Calculated properties

crystal, space group, theory, V/N [Å³/atom], experiment
HgWSe2, "P63/mmc, no. 194", r²SCAN+rVV10, 22.6, -
Ni2B, "Fddd, no. 70", DFT (r2SCAN), 8.5, Ni2B (I4/mcm): volume 8.82 Å³/atom (diffraction)
Li2CaTiO4, "Pnma, no. 62", DFT (r2SCAN), 11.7, -
CaIrAs, "Pnma, no. 62", DFT (r2SCAN), 18.6, -
TaPd2, I4/mmm, DFT (r2SCAN), 15.8, TaPd2 (Immm): volume 15.36 Å³/atom (diffraction)
FeAlCrO4, "Imma, no. 74", DFT (r2SCAN), 10.0, -
Ag3F2, "P63/mmc, no. 194", r²SCAN+rVV10, 14.2, -
Zr21Si6C6N22, "R-3m, no. 166", DFT (r2SCAN), 11.7, -
In2Ti4V2N5, "P-3m1, no. 164", DFT (r2SCAN), 11.6, -
BaSn2Bi, R-3m, r²SCAN+rVV10, 32.5, -
K2Zn13Te14, P42/nmc, r²SCAN+rVV10, 28.7, -
Ca2Pt3O8, "R-3m, no. 166", DFT (r2SCAN), 13.2, volume 13.13 Å³/atom (diffraction)